With DFT (r2SCAN), we obtain for CaPdCuGa [R3m] a density of states within about 0.4 eV of the Fermi level of 0.422 states/eV per atom.

With PET-OMat-S (machine-learned potential), we obtain for a sulfur-for-arsenic substitution (S_As) (site 2 of 2) in Ba₂GeAs₂ [#14] (site fraction 1/16) a substitution energy of -1.06 eV.

Calculations on Au₆AgIn₂ [#136] with DFT (r2SCAN) yield a calculated band gap of 0.00 eV.

With rev-vdW-DF2, we obtain for Zn₂HgS₃ [#36] a calculated band gap of 0.99 eV.

With DFT (r2SCAN), we obtain for a neutral niobium vacancy defect (Vac_Nb) (site 2 of 5) in TaNb₁₄Mo [#123] (32-atom supercell, referenced to the pure elements) a formation energy of 2.53 eV.

With hybrid DFT (HSE06), we obtain for the (10-10) surface of TaWGe [P-62m] (18.3 Å film) (remark: doubtful: it includes the strain energy of another functional's geometry) a surface energy of 2.67 J/m².

Calculations on the V₇Co(100) surface [#139] (film 8.2 angstroms in thickness) with DFT (PBEsol) yield a work function of 4.77 eV.

Calculations on ScIn₃Bi₂O₄ [#38] with MACE-MPA-0 (machine-learned potential) yield a volume of 19.3 Å³ per atom.

Calculations on alpha-Ta₂C [#164] with MS-PBEl yield a density of states within about 0.4 eV of the Fermi level of 0.263 states/eV per atom.

Calculations on the PbTe(11-20) surface [#194] (film 13.5 angstroms in thickness) with hybrid DFT (HSE06) yield an electron affinity of 3.75 eV. Measurements on PbTe (Fm-3m) find an electron affinity of 4.6 eV (photoemission).

Calculations on a tungsten-for-mercury substitution (W_Hg) in stannite-type Cu₂HgSiTe₄ (site fraction 1/4) with OFR2 (remark: doubtful: it includes the strain energy of another functional's geometry) yield a substitution energy of 3.30 eV.

Calculations on TaPd₂ [#139] with DFT (r2SCAN) yield a formation energy of -0.45 eV per atom.

With DFT (LDA), we obtain for H₄MnAs₃NS₆ [#146] a largest spin moment on one atom of 4.616 μB.

Calculations on ordered Sn₀.₂₅Ge₀.₅Si₀.₂₅Se₁.₇₅S₀.₂₅ [#1] with DFT (PBEsol) yield a formation energy of -0.30 eV per atom.

Calculations on a sheet of 14H-PbI2 [P3m1] (2 layers) with DFT (LDA) yield a calculated smallest direct gap of 2.340 eV. Measurements on PbI2 (R-3m) find a band gap of 2.8 eV (film, 2 layers, scanning tunnelling spectroscopy).

Calculations on the Mg₂Pb₃S₃Se₂(11-20) surface [#166] (film 8.0 angstroms in thickness) with PET-MAD-S 1.6 (machine-learned potential) yield a surface energy of 0.35 J/m².

With r²SCAN+rVV10, we obtain for the Li₂Ba₂ZrS₅(010) surface [#12] (film 6.0 angstroms in thickness) a surface energy of 0.91 J/m².

Calculations on HfZrCu₃ [#63] with PET-MAD-S 1.6 (machine-learned potential) yield a lowest optical phonon at the zone centre (negative if imaginary) of 45.17 cm⁻¹.

With PBEsol+DMFT, we obtain for I substituting for Se (next to 2 Mn) in CsGdMnSe3 [Cmcm] (1 in 18) (remark: not the ground state) a largest lasting moment of a d shell in the paramagnet of 4.684 μB and a largest instantaneous moment of a d shell of 4.720 μB.

With DFT (PBEsol), we obtain for a mercury-for-indium substitution (Hg_In) (site 6 of 6) in ordered InP₀.₃₇₅As₀.₆₂₅ [#8] (site fraction 1/16) a substitution energy of 1.12 eV.

With B3PW91, we obtain for a gallium-for-molybdenum substitution (Ga_Mo) in scheelite-type CaMoO₄ (site fraction 1/4) a calculated widest gap near the Fermi level of 2.483 eV, a calculated gap between filled and empty levels of 0.000 eV, a net spin moment of the cell of 3 μB and a largest spin moment on one atom of 0.622 μB. In experiments on undoped CaMoO4 (tetragonal scheelite, I41/a), the band gap is 4.5 eV (single crystal, optical absorption).

Calculations on a neutral lanthanum vacancy defect (Vac_La) (next to 8 Si and 4 Zn) in LaZnSi [#119] (30-atom supercell, referenced to the pure elements) with DFT (r2SCAN) yield a formation energy of 4.41 eV.

With MGGAC, we obtain for Ba₅V₅O₁₄ [#164] a density of states within about 0.4 eV of the Fermi level of 0.257 states/eV per atom, a spin polarisation near the Fermi level of 98.92 % and a largest spin moment on one atom of 2.058 μB.

With DFT (LDA), we obtain for BiAl₃O₆ [#5] (remark: doubtful) a hole mass (harmonic mean over directions) of 2.515 m_e.

With HISS+SOC, we obtain for BaPd₂P₄ [#139] a density of states within about 0.4 eV of the Fermi level of 0.138 states/eV per atom.

Calculations on a neutral phosphorus vacancy defect (Vac_P) in CaPt₄P₂ [#136] (supercell size: 28 atoms) with LAK yield a density of states within about 0.4 eV of the Fermi level of 0.417 states/eV per atom.

Calculations on a 2D form of PbZnSeTe with hybrid DFT (HSE06) yield a calculated widest gap near the Fermi level of 2.067 eV and a calculated gap between filled and empty levels of 2.067 eV.

With DFT (PBEsol), we obtain for a neutral gallium vacancy defect (Vac_Ga) (site 3 of 5) in InGa₅Sb₆ [#156] (48-atom supercell, referenced to the pure elements) (remark: doubtful) a formation energy of 1.87 eV.

With r²SCAN+SOC, we obtain for a gallium-for-indium substitution (Ga_In) (site 2 of 4) in In₄N₃P [#156] (site fraction 1/16) a density of states within about 0.4 eV of the Fermi level of 0.076 states/eV per atom.

With r²SCAN+SOC, we obtain for a neutral Sn vacancy (next to 4 Au and 8 Pd) in Pd7Au6Sn3 [P4/mmm] (32-atom cell, from the pure elements) (remark: doubtful: it includes the strain energy of another functional's geometry) a formation energy of 1.77 eV.

Calculations on the VMoMnFeAl(11-20) surface [#160] (film 6.1 angstroms in thickness) with DFT (PBEsol) yield a density of states within about 0.2 eV of the Fermi level of 1.019 states/eV per atom.

Calculations on MgCuIn₄ [#140] with mBEEF yield a density of states within about 0.4 eV of the Fermi level of 0.293 states/eV per atom.